{"compound": "hydrocyanic acid", "space_group": "Imm2", "method": "BSE on r2SCAN", "nitrogen K-edge XANES linear dichroic signal [Mb]": 15.857, "BSE core-exciton binding energy of the first N K-edge peak [eV]": 6.2}
{"compound": "TcLaPO", "space_group": "P4/nmm", "method": "DFT-r2SCAN", "formation enthalpy [eV atom⁻¹]": -2.12}
{"compound": "Pb₂InTl", "space_group": "P4/mmm", "method": "DFT-r2SCAN", "volume [A^3/atom]": 29.8}
{"compound": "SnNH₃F₂", "space_group": "Cm", "method": "HSE06+D3", "volume [A^3/atom]": 13.0}
{"compound": "Li2PdH2", "space_group": "I4/mmm", "method": "DFT-r2SCAN", "calculated band gap [eV]": 0.00}
{"compound": "Ag₂Sr₂I", "space_group": "R3̄m", "method": "r2SCAN+rVV10", "transparency bandwidth above the lowest plasmon energy [eV]": 0.00, "bandwidth of hyperbolic dispersion [eV]": 0.42, "C* (CIE L*C*h)": 12, "CIELAB L*": 75, "a*": 0.00, "CIELAB b*": 12}
{"compound": "BaO", "space_group": "F-43m", "method": "DFT-HSE06", "magnetic moment [μB per atom]": 0.00}
{"compound": "AgSb2Se3Cl", "space_group": "P21/m", "method": "r2SCAN, of the electrons alone, at long wavelengths", "birefringence magnitude": 1.203, "refr. index": 3.599}
{"compound": "WBi₆O₁₂", "space_group": "R3̄", "method": "DFT-r2SCAN", "density [g/cm^3]": 9.19, "formation energy with respect to competing phases [meV/atom]": 12, "cohesive energy [eV atom⁻¹]": 4.47}
{"compound": "RuAsTe", "space_group": "P2₁/c", "method": "G0W0 from r2SCAN (with r2SCAN's spin-orbit coupling added)", "calculated G0W0+SOC direct band gap [eV]": 1.64, "calculated difference between the direct and fundamental band gaps (G0W0+SOC) [eV]": 0.27}
{"compound": "Y₃Ge₃H₂", "space_group": "Cmcm", "method": "r2SCAN+rVV10", "largest plasma energy ħω_p along any direction [eV]": 3.64, "largest minus smallest principal plasma frequency [eV]": 2.27}
{"compound": "titanium oxysulfate", "space_group": "Pnma", "method": "DFT-r2SCAN", "density [g/cm^3]": 3.12, "formation energy with respect to competing phases [meV/atom]": 22, "cohesive energy [eV atom⁻¹]": 5.32, "measured": "TiO(SO4) (orthorhombic, Pmn21): density = 2.96 g/cm³"}
{"compound": "bismuth sodium titanate", "space_group": "P2₁", "method": "DFT-r2SCAN", "magnetic moment [μB per atom]": 0.00}
{"compound": "Ir₂YGe₂", "space_group": "I4/mmm", "method": "DFT-r2SCAN", "formation enthalpy [eV atom⁻¹]": -0.83}
{"compound": "Pd₃Ti", "space_group": "I4/mmm", "method": "DFT-PBEsol", "volume [A^3/atom]": 14.5, "measured": "Pd3Ti (Pm-3m): volume = 13.94 Å³/atom (diffraction)"}
{"compound": "InCdCl₃", "space_group": "Pnma", "method": "HSE06+D3", "formation enthalpy [eV atom⁻¹]": -1.18}